When GaTi2N in R-3m, No. 166 (strained +0.75% in shear between [1-100] and [0001]) is calculated with hybrid DFT (HSE06) (remark: without LO-TO splitting), the highest-frequency Γ mode without LO–TO splitting is 617 cm^-1.
When Fe3Ru3ZrHf2Si3 in Imm2, No. 44 is calculated with hybrid DFT (HSE06), the Γ-point frequency of the computational cell's topmost phonon branch is 347.8 cm^-1 and the alloy formation enthalpy from the F-43m parent compounds ZrRuFeSi and HfRuFeSi is -0.194 meV per atom.
When Nb2WTaP4 in Fmm2, No. 42 (fixed TaWMo2P4 cell) is calculated with DFT (r2SCAN), the electron-phonon coupling parameter is 0.194 and the mean free path of electrons at room temperature is 13.58 nm.
We ran BLYP on AlB2-type CaSi2 in P6/mmm (at 2.5 GPa) (remark: without LO-TO splitting) and found that its highest-frequency Γ mode without LO–TO splitting is 380 cm^-1. In the lab, CaSi2 (layered Zintl phase, R-3m) at ambient pressure shows a highest zone-centre phonon of 415 cm⁻¹ (powder, Raman spectroscopy).
When MgCaLi2Br4Cl2 in P1, No. 1 is calculated with RS-DDH+SOC, the calculated energy gap is 7.02 eV.
When YCd2BiO6 in R3 is calculated with DFT (PBEsol), the calculated lowest direct bandgap is 1.070 eV.
When GaZn2Ti in P4/mmm, No. 123 is calculated with vdW-DF2, the density of states N(E) averaged over approximately EF ± 0.2 eV is 0.444 states/eV per atom, the ⟨vF⟩ is 4.566 10⁵ m/s, the isotropic shear modulus μ (Hill approximation) is 47.64 GPa, the polycrystalline Young's modulus (Hill) is 118.7 GPa, the C11 is 135.3 GPa and the C12 is 59.93 GPa.
We ran MACE-MPA-0+D3(BJ) (machine-learned potential) on Zr2HfS4Se2 in Cm, No. 8 and found that its K0 is 39 GPa.
We ran PET-MAD-S 1.6 (machine-learned potential) on Cu2Au3V in P4/mmm, No. 123 (remark: not the ground state) and found that its volume is 14.8 A^3/atom.
We ran DFT (PBEsol) on Ru5NbSi4 in P4/mmm, No. 123 (remark: without LO-TO splitting) and found that its highest-frequency Γ mode without LO–TO splitting is 456 cm^-1.
We ran r2SCAN+D3(BJ) on RhCuTe4 in P2/m (+0.8% uniaxial strain along [100]) and found that its volume is 24.8 A^3/atom.
We ran PET-MAD-S 1.6+D3(BJ) (machine-learned potential) on AuRb2H5 in I4mm, No. 107 ((001) biaxial strain, ε = +1.2%) and found that its volume is 18.7 A^3/atom.